Calculated properties

HgS₂ (No. 205) | DFT-PBE | computed band gap: 0.00 eV
ZrSnCaSrO₆ (No. 216) | DFT-r2SCAN | computed band gap: 4.72 eV
LaAu₃ (No. 123) | DFT-PBEsol | computed band gap: 0.00 eV
rock-salt SnS (Fm-3m), on the lattice of SnSe | DFT-HSE06 | computed band gap: 0.28 eV; vs lab value: unstrained SnS (alpha-SnS, orthorhombic Pnma): band gap = 1.05 eV